Computed values

[PET-OMat-S (machine-learned potential)] Ge1 Ir1 Pt5 Si5 (Pm): shear modulus (Hill average) = 60.05 GPa, Young's modulus (Hill average) = 161.7 GPa
[DFT-PBEsol] GdP (Fm-3m): density = 6.915 g/cm³, mean distance to the nearest neighbour = 2.827 Å, lattice constant a = 5.655 Å, mean distance from the P site to its 6 nearest neighbours = 2.827 Å; vs experiment: density = 6.668 g/cm³ (X-ray), a = 5.709 Å